Simulation summary

With PBE, we obtain for TiMoN2 (space group P-6) a formation energy per atom of -0.94 eV per atom.

Calculations on orthorhombic GeScInTe4 (space group No. 66) with PET-MAD-S 1.6 (machine-learned potential) yield a max. Γ phonon freq. (computed cell) of 230.7 cm-1 and a ΔE vs. I-4m2 order of -3.396 meV/atom.

Experimentally, AgAlO2 (R-3m) has a band gap of 3.2 eV (3-layer polytype, powder, diffuse reflectance). Calculations on 3R-silver aluminate with GW (G₀W₀@PBE) yield a calculated band-gap energy of 2.58 eV.

With PBEsol, we obtain for hexagonal YAlSe3 (space group No. 194) a volume of 25.1 A^3/atom.

With PET-MAD-S 1.6 (machine-learned potential), we obtain for hexagonal MoReSe4 (space group No. 187) (remark: doubtful: it includes the strain energy of another functional's geometry) a formation energy per atom of -0.42 eV per atom.

With r2SCAN, we obtain for MgGe2TeO6 (space group Fm-3m) (remark: doubtful) a hole conductivity effective mass (directional harmonic mean) of 1.296 mₑ.

In the lab, LiNbO3 (R-3c) at ambient pressure shows a volume of 10.29 Å³/atom (diffraction). Calculations on paraelectric lithium niobate (space group No. 167) (pressurized to 4 GPa) with PET-OMAD-S (machine-learned potential) yield a volume of 10.3 A^3/atom.

With PBE, we obtain for MgCdTe2 (space group P4/mmm) (-1.5% uniaxial strain along [001]) a volume of 27.7 A^3/atom.

Calculations on orthorhombic Sr2Ca2Bi2O (space group No. 44) with HSE06@PBE yield a calculated min. direct gap of 1.694 eV.

With PBE, we obtain for monoclinic ordered Ga0.5Al0.5Sb0.75As0.25 (space group No. 6) a volume of 28.4 A^3/atom.

With PBE, we obtain for MgZnSe2 (space group P3m1) a volume of 25.3 A^3/atom.

Calculations on NbNF (space group Cmmm) with MACE-MPA-0 (machine-learned potential) yield a Voigt–Reuss–Hill shear modulus of 57.45 GPa and a Hill Young's modulus E_H of 149.6 GPa.

Calculations on monoclinic ordered Sc0.75In0.25N (space group No. 11) (under uniaxial strain of -0.75% in the [100] direction) with PBE yield an electron effective mass of 0.48 mₑ.

With r2SCAN, we obtain for GeSe (space group P63mc) (remark: doubtful: it includes the strain energy of another functional's geometry) an energy difference ΔE vs. the rock salt (B1) structure of 119.4 meV/atom.

Calculations on LiZn4PBi2 (space group P4/mmm) (at 3 GPa) with PBE (remark: doubtful) yield a density of electronic states g(E) within roughly 0.2 eV on either side of the Fermi level of 0.139 states/eV per atom.

Calculations on tetragonal Pb2ZrSnO6 (space group No. 123) with HSE06@PBE yield a calculated min. direct gap of 3.529 eV.

With HSE06, we obtain for tetragonal Ba2SrTi3O9 (space group No. 123) a calculated min. direct gap of 3.331 eV.

Experiment gives LaCo2Si2 (I4/mmm) a volume of 16.27 Å³/atom (diffraction). With revPBE, we obtain for ThCr2Si2-type LaCo2Si2 a volume of 16.5 A^3/atom.

With HSE06+D3(BJ)-ATM, we obtain for monoclinic ordered In2S1.5Se1.5 (space group No. 10) a calculated min. direct gap of 1.147 eV.

With PBEsol, we obtain for rhombohedral InAlO3 (space group No. 161) (+1% equibiaxial strain in (11-20)) a c of 13.47 Å, a theoretical density of 6.090 g/cm³, a mean nearest-neighbour (NN) spacing of 1.938 Å, a shortest O–neighbor distance in the first coordination shell of 1.890 Å, a largest O–ligand distance in the first coordination shell of 2.293 Å and a (11-20) out-of-plane strain of -0.659 %.

Calculations on rhombohedral ReAg2Cl6 (space group No. 148) with optB86b-vdW (remark: not the ground state) yield a total magnetic moment per atom of 0.33 μ_B/atom.

Calculations on HfTi2SiO8 (space group Pm) with r2SCAN yield a formation energy per atom of -3.30 eV per atom.

In experiments on InSb (F-43m), the volume is 33.85 Å³/atom (diffraction). Calculations on wurtzite indium antimonide (space group No. 186) with PBE yield a volume of 36.1 A^3/atom.

With AM05, we obtain for KLaC2O6 (space group Cm) (+1.5% biaxial strain in the (001) plane) an E(ε) − E(0) of 1.613 meV/atom and a mean in-plane stress (negative in compression) of 1.211 GPa.

Calculations on tetragonal SrCaPbTiO6 (space group No. 82) (-1.5% equibiaxial strain in (001)) with PBEsol yield a volume of 12.5 A^3/atom.

Experiment gives CaSi2 (layered Zintl phase, R-3m) a highest zone-centre phonon of 415 cm⁻¹ (powder, Raman spectroscopy). With r2SCAN, we obtain for EuGe2-type calcium disilicide (remark: doubtful: differences from other cells or methods may come from unequal k-meshes, smearings or other settings; without LO-TO splitting) a highest phonon wavenumber at q = 0 (without LO–TO splitting) of 439 cm-1.

With r2SCAN, we obtain for Pb2HgSn2Te5 (space group P4mm) (at 1 GPa) a unit cell dimension a of 4.415 Å, a c of 15.94 Å, a theoretical density of 7.966 g/cm³, a mean nearest-neighbour (NN) spacing of 3.079 Å, a shortest Pb–neighbor distance in the first coordination shell of 3.069 Å and a largest Pb–ligand distance in the first coordination shell of 3.483 Å.

Calculations on monoclinic ordered In0.625Ga0.125Al0.25As0.75Sb0.25 (space group No. 6) with PET-MAD-S 1.6 (machine-learned potential) yield a compression modulus of 56 GPa.

Calculations on orthorhombic Pb3SnTe4 (space group No. 65) with PBEsol yield a Voigt–Reuss–Hill shear modulus of 28.24 GPa, a Hill Young's modulus E_H of 70.15 GPa, a ν_VRH of 0.242, a polycrystalline P-wave velocity of 3.241 km/s and a transverse acoustic velocity v_T in polycrystalline form of 1.891 km/s.

Experimentally, K2SeBr6 (Fm-3m) has a = 10.38 Å (K2PtCl6 type (J1_1)). Calculations on K2SeBr6 (space group Fm-3m) with PBEsol yield a unit cell dimension a of 10.35 Å, a theoretical density of 3.814 g/cm³, a mean nearest-neighbour (NN) spacing of 2.808 Å, a shortest Se–neighbor distance in the first coordination shell of 2.565 Å and a largest Se–ligand distance in the first coordination shell of 2.565 Å.

Calculations on tetragonal ordered YSc0.5In0.5N2 (space group No. 139) with PBEsol yield a calculated band-gap energy of 0.52 eV.

With PET-OMat-S (machine-learned potential), we obtain for orthorhombic HfTaSi4 (space group No. 22) a formation energy per atom of -0.46 eV per atom.